Computed values

[DFT-PBEsol] Sc2FeAl4Sn2 (I4/mmm, no. 139): mean atomic volume = 18.5 Å³/atom
[DFT-r2SCAN] La3LuSc2O9 (P3m1, no. 156), (0001) biaxial strain, ε = -3%: mean atomic volume = 13.7 Å³/atom
[HSE06+D3] C3H12AlN (R3m, no. 160), (11-20) biaxial strain, ε = +1.2%: mean atomic volume = 9.5 Å³/atom
[DFT (LDA)] Rb4PtAs2 (R-3m, no. 166), P = 6 GPa: mean atomic volume = 29.6 Å³/atom
[DFT-r2SCAN] B1 TiC: mean atomic volume = 10.2 Å³/atom [expt.: volume = 10.13 Å³/atom (diffraction)]
[r²SCAN+D3(BJ)] Ti3AlC2 (P63/mmc): mean atomic volume = 12.5 Å³/atom
[DFT-r2SCAN] PbSnO3 (I4/mcm, no. 140), (001) biaxial strain, ε = -0.75%: mean atomic volume = 13.4 Å³/atom [expt.: unstrained PbSnO3 (Fd-3m): volume = 15.39 Å³/atom (diffraction)]
[EAM (force field)] WPd4 (R-3m, no. 166): mean atomic volume = 15.5 Å³/atom
[revTPSS] fcc Rh, uniaxially strained by +1.2% along [111]: mean atomic volume = 13.6 Å³/atom [expt.: unstrained Rh (Fm-3m): volume = 13.75 Å³/atom (diffraction)]
[SOGGA] Sr2AlNbO6 (C2/m, no. 12): mean atomic volume = 11.7 Å³/atom
[OFR2] V4AuAlGe2 (P-6m2): mean atomic volume = 14.4 Å³/atom
[DFT-PBEsol] Li2CdSiSe4 (Pmn21): mean atomic volume = 23.7 Å³/atom